Computed values

formula & space group & case & expt. & functional & remark & result \\
\hline
AgAuNi$_{2}$Pd$_{2}$Sn$_{2}$ & P3m1, trigonal & m/n superlattice, m = 1, n = 1 & - & DFT (LDA) & doubtful: it includes the strain energy of another functional's geometry & E$_{f}$ -0.01 eV atom⁻¹ \\
ZrTiGe$_{2}$ & Pmma, orthorhombic & - & - & rSCAN & doubtful: it includes the strain energy of another functional's geometry & E$_{f}$ -0.55 eV atom⁻¹ \\
Li$_{2}$TaNbO$_{6}$ & R3, rhombohedral & m/n superlattice, m = 1, n = 1 & - & MACE-MPA-0 (machine-learned potential) & - & mean atomic volume 11.0 A^3/atom \\
KLiTaNbO6 & R3 & 1 + 1 superlattice & - & SevenNet-l3i5 (machine-learned potential) & doubtful: the cell is unstable against strain in DFT & single-crystal elastic constant C11 125.8 GPa; single-crystal elastic constant C12 21.49 GPa; single-crystal elastic constant C13 21.92 GPa; single-crystal elastic constant C33 165.7 GPa; single-crystal elastic constant C44 -121.7 GPa \\
Nb$_{6}$GaSb & Pm-3, cubic & m/n superlattice, m = 1, n = 1 & - & DFT-PBEsol & - & computed energy gap 0.00 eV \\
Bi$_{2}$Te$_{3}$ & - & isolated sheet, bilayer, one layer rotated by 180°, Te directly above Te & - & PBE+D3(BJ) & - & interlayer binding energy of the bilayer 0.225 J m-2 \\
CoNiGeSi & Pmm2, orthorhombic & - & - & DFT-PBE & doubtful: it includes the strain energy of another functional's geometry & E$_{f}$ -0.24 eV atom⁻¹ \\
TiTaNbC$_{3}$ & P3m1, trigonal & - & - & DFT-PBEsol & - & mean atomic volume 10.6 A^3/atom \\
Mg2Zn2S3Se & Cm & 4 + 4 superlattice & - & GLLB-SC & doubtful & harmonic average of the effective mass of holes over crystal directions 0.665 mₑ \\
ScSbTe$_{3}$ & - & isolated sheet, bilayer, one layer rotated by 180°, Te directly above Te & - & PBE+D3(BJ) & - & computed energy gap 0.15 eV \\
WMoS$_{2}$Te$_{2}$ & P3m1, trigonal & - & - & hybrid DFT (HSE06) & - & computed energy gap 0.75 eV \\
MgZnS2 & P3m1 & - & - & DFT (LDA) & - & E$_{f}$ -1.16 eV atom⁻¹ \\
SrCaH$_{4}$ & P4/nmm, tetragonal & m/n superlattice, m = 2, n = 2 & - & DFT-PBE & - & mean atomic volume 15.3 A^3/atom \\
Y2TaNbO8 & P-1 & 2 + 2 superlattice & - & HSE06@PBE & doubtful: differences from other cells or methods may come from unequal k-meshes, smearings or other settings & computed energy gap 5.56 eV \\
sinoite (Si$_{2}$N$_{2}$O) & - & - & volume 11.81 Å³/atom (diffraction) & DFT (LDA) & - & mean atomic volume 11.8 A^3/atom \\
Sb$_{2}$Se$_{2}$Te & - & isolated sheet, bilayer, one layer rotated by 180°, Se directly above Se & - & r2SCAN+D3(BJ) & - & ionization potential 5.49 eV \\
Zr$_{2}$N & P4$_{2}$/mnm, tetragonal & - & - & DFT-PBE & - & near-Fermi-level density of states (DOS, window half-width ≈ 0.4 eV) 0.503 states/eV per atom \\
GeNbCSn & P3m1 & - & - & DFT-PBEsol & - & near-Fermi-level density of states (DOS, window half-width ≈ 0.4 eV) 0.662 states/eV per atom \\
BaSrHfSnO$_{6}$ & R-3m, rhombohedral & m/n superlattice, m = 2, n = 2 & - & DFT-PBE & - & electron effective mass m* 0.36 mₑ \\
Mn3InC & Pm-3m & - & - & DFT (r2SCAN) & - & near-Fermi-level density of states (DOS, window half-width ≈ 0.4 eV) 0.645 states/eV per atom; spin polarisation in the vicinity of the Fermi level -17.83 %; highest spin magnetic moment among all atomic sites 2.873 μB \\
HfGeZr2O8 & P1 & 2 + 2 superlattice & - & DFT (r2SCAN) & doubtful: it includes the strain energy of another functional's geometry & E$_{f}$ -3.30 eV atom⁻¹ \\
LaYCF & R-3m, rhombohedral & m/n superlattice, m = 4, n = 4 & - & DFT-PBEsol & - & calculated density 6.197 g/cm3; mean distance to the closest neighbouring atom 2.523 Å; a-axis length 3.622 Å; c 73.25 Å; average nearest-neighbor distance around La (CN = 6) 2.682 Å; average nearest-neighbor distance around Y (CN = 6) 2.509 Å \\
Fe2MnCoPd2Ni2 & Pmmm & 1 + 1 superlattice & - & DFT (LDA) & - & near-Fermi-level density of states (DOS, window half-width ≈ 0.4 eV) 1.115 states/eV per atom; spin polarisation in the vicinity of the Fermi level -13.57 %; highest spin magnetic moment among all atomic sites 2.712 μB \\
fcc Ca & Fm-3m & - & volume 43.63 Å³/atom (299 K, diffraction) & revPBE+D3(BJ) & - & mean atomic volume 40.1 A^3/atom \\
SnGeTeSe & Cm & 4 + 4 superlattice & - & DFT-PBE & - & average nearest-neighbor distance around Te (CN = 3) 2.967 Å; average nearest-neighbor distance around Se (CN = 3) 2.794 Å \\
CoCl2 & - & sheet, two layers, parallel, Cl over a deeper Cl & - & DFT-PBEsol & - & highest spin magnetic moment among all atomic sites 2.441 μB \\
SiGeC6 & P-4m2 & 2 + 2 superlattice & - & HSE06@PBE & - & computed energy gap 2.19 eV \\
Ti4Al2CN & P-3m1 & 1 + 1 superlattice & - & MACE-MPA-0 (machine-learned potential) & - & mean atomic volume 13.5 A^3/atom \\
Mg$_{3}$AsP & P-3m1, trigonal & m/n superlattice, m = 2, n = 2 & - & MACE-MPA-0 (machine-learned potential) & - & single-crystal elastic constant C44 21.16 GPa; Poisson's ratio ν$_{H}$ in the Hill approximation 0.387; polycrystalline longitudinal elastic wave velocity v$_{l}$ 5.211 km/s; v$_{t}$ (polycrystal) 2.236 km/s; elastic Debye temperature θ$_{D}$ 273.6 K \\
GaSe & - & sheet, two layers, parallel, Se over Se & - & PBEsol+D3(BJ) & - & ionization potential 5.60 eV \\
SrLaGe$_{4}$ & P6/mmm, hexagonal & m/n superlattice, m = 1, n = 1 & - & PET-OMAD-S (machine-learned potential) & - & E$_{f}$ -0.58 eV atom⁻¹ \\
In$_{2}$SbAs & P3m1, trigonal & m/n superlattice, m = 4, n = 4 & - & SevenNet-0 (machine-learned potential) & - & mean atomic volume 33.0 A^3/atom \\